Calculated properties

Task: estimate the PBEsol result for Mo2Ru (I4/mmm) (on the lattice of Ta2Ru).
Answer: basal-plane resistivity scaling figure of merit (ρ0λ) 4.921 10⁻¹⁶ Ω m²

Q: What does HSE06 give for BaAgGa3 (I4mm, No. 107)?
A: The compression modulus is 49 GPa.

Task: estimate the r2SCAN result for ordered Sn0.125Si0.875 (Amm2, No. 38).
Answer: D_calc 3.011 g cm⁻³, average nearest-neighbor distance 2.381 angstrom, lattice constant a 3.940 angstrom, lattice parameter b 7.895 angstrom, c 11.18 angstrom and ⟨d⟩ from the Sn site to its 4 NNs 2.521 angstrom

Task: estimate the PBEsol result for Cd2Nb2S7 (C2/m, No. 12).
Answer: hole effective mass mh* harmonically averaged over directions 0.674 m₀, Voigt–Reuss–Hill shear modulus 8.55 GPa, E_VRH 23.20 GPa, maximum zone-centre vibrational frequency of the computational cell 428.2 cm-1, Poisson's ratio from the Hill-averaged bulk and shear moduli 0.357 and speed of sound (longitudinal, polycrystalline) 3.216 km/s

Q: What does TM give for RuPt (Pm-3m)?
A: The V/N is 14.6 Å³ per atom.

Task: estimate the r2SCAN result for Ni5Ag (P4/mmm) (on the lattice of Pd5Ag) (remark: doubtful: a control may not isolate what it is meant to, or may not be quite as described).
Answer: magnetization M 0.64 μ_B/atom

Q: What does PBEsol give for Nb5MoC3N3 (P3m1)?
A: The elastic stiffness constant C33 is 652.6 GPa, the elastic stiffness constant C44 is 153.0 GPa, the Poisson's ratio from the Hill-averaged bulk and shear moduli is 0.268, the speed of sound (longitudinal, polycrystalline) is 8.288 km/s, the polycrystalline shear wave velocity is 4.665 km/s and the elastic Debye temperature θD is 704.9 K.

Q: What does mBEEF give for MgTi4SnC2 (P-6m2, No. 187)?
A: The density of states within about 0.2 eV of the Fermi energy is 0.419 states/eV per atom.

Task: estimate the PBEsol result for Lu2SbO2 (I4/mmm, No. 139) (on the lattice of La2SbO2).
Answer: out-of-plane (c-axis) ρλ product 17170 10⁻¹⁶ Ω m²

Task: estimate the r²SCAN+rVV10 result for Ca10CuAg (I4/mmm, No. 139) (+2.4% biaxial strain in the (110) plane, other dimensions held).
Answer: density of states within about 0.4 eV of the Fermi energy 0.981 states/eV per atom, total energy per atom referenced to zero strain 6.880 meV per atom and direction-averaged in-plane stress σip (positive for tension) 1.205 GPa

Q: What does r2SCAN give for Ba2Y2O5 (C2/m) (-3% uniaxial strain along [100]) (remark: without LO-TO splitting)?
A: The ω_max(Γ) is 521 cm-1.

Task: estimate the PBEsol result for ordered InAs0.2Sb0.8 (Imm2, No. 44).
Answer: elastic Debye temperature θD 201.4 K

Q: What does HSE06 give for BiCuSeO (P4/nmm) (at 6 GPa)?
A: The calculated band gap is 1.41 eV.
When BiCuSeO (ZrSiCuAs type, P4/nmm) at ambient pressure is measured, the band gap is 0.8 eV (approximate).

Q: What does WC give for Sn3PbSi2 (Imm2, No. 44) (+3.6% biaxial strain in the (100) plane)?
A: The density of states within about 0.2 eV of the Fermi energy is 0.175 states/eV per atom.

Task: estimate the PBEsol result for Y3TiN4 (Cmmm, No. 65).
Answer: calculated band gap 0.00 eV

Q: What does LDA give for Ti3TaN (Pm-3m, No. 221)?
A: The density of states within about 0.2 eV of the Fermi energy is 0.540 states/eV per atom.

Task: estimate the SevenNet-l3i5 (machine-learned potential) result for Ag2ZnHfTe4 (I-4, No. 82).
Answer: V/N 33.3 Å³ per atom

Task: estimate the LDA result for CuSbSn (P4/nmm, No. 129).
Answer: V/N 21.9 Å³ per atom

Task: estimate the rev-vdW-DF2 result for platinum disulfide (PtS2) (R-3m, No. 166) (-3.6% biaxial strain in the (0001) plane).
Answer: V/N 18.8 Å³ per atom
Measurements on unstrained PtS2 (P-3m1) find a volume of 18.26 Å³/atom (diffraction).

Q: What does r2SCAN give for AlSe (Pnnm)?
A: The lowest ω_opt(Γ) (< 0 if imaginary) is 57.81 cm-1, the mean phonon thermal conductivity κph at a temperature of 300 K is 8.701 W/m-K and the Tr(κL)/3 at 300 K with zero isotopic mass variance is 9.053 W/m-K.

Q: What does PET-MAD-S 1.6 (machine-learned potential) give for Al3NPAs (Imm2, No. 44) (at 5 GPa)?
A: The V/N is 16.4 Å³ per atom.

Q: What does SG4 give for MnGaSi (I4/mmm) (-2% biaxial strain in the (001) plane)?
A: The V/N is 12.8 Å³ per atom.

Task: estimate the SevenNet-0 (machine-learned potential) result for Li2Ca2Br3Cl3 (P1, No. 1).
Answer: formation energy per atom -2.08 eV per atom

Task: estimate the HSE06 result for Ta2Ru (I4/mmm, No. 139).
Answer: formation energy per atom -0.44 eV per atom

Q: What does SevenNet-0 (machine-learned potential) give for PdCd2 (P-3m1, No. 164)?
A: The V/N is 19.4 Å³ per atom.

Task: estimate the PBEsol result for Mg6Pd2Ga (P-3m1, No. 164).
Answer: density of states within about 0.2 eV of the Fermi energy 0.290 states/eV per atom

Task: estimate the mBEEF result for Li3Nb3FeOs2Sn3 (Imm2, No. 44).
Answer: formation energy per atom -0.35 eV per atom

Q: What does PBEsol give for Ba3La4O9 (R-3, No. 148)?
A: The Voigt–Reuss–Hill shear modulus is 30.36 GPa, the E_VRH is 82.37 GPa, the elastic stiffness constant C11 is 143.3 GPa, the elastic stiffness constant C12 is 78.29 GPa and the elastic stiffness constant C13 is 64.41 GPa.

Task: estimate the WC result for cubic dicalcium germanide (-0.75% biaxial strain in the (001) plane).
Answer: calculated smallest valence-to-conduction band gap at the same k-point 0.490 eV

Q: What does MS0 give for Pb4CdS3Se2 (I4mm, No. 107)?
A: The hole effective mass mh* harmonically averaged over directions is 0.211 m₀.

Q: What does PET-OMat-S (machine-learned potential) give for CoPdNi2 (R3m) (+2.4% biaxial strain in the (0001) plane, other dimensions held)?
A: The lowest ω_opt(Γ) (< 0 if imaginary) is 73.18 cm-1.

Q: What does PBEsol give for B4N3P (Cm, No. 8)?
A: The formation energy per atom is -0.71 eV per atom.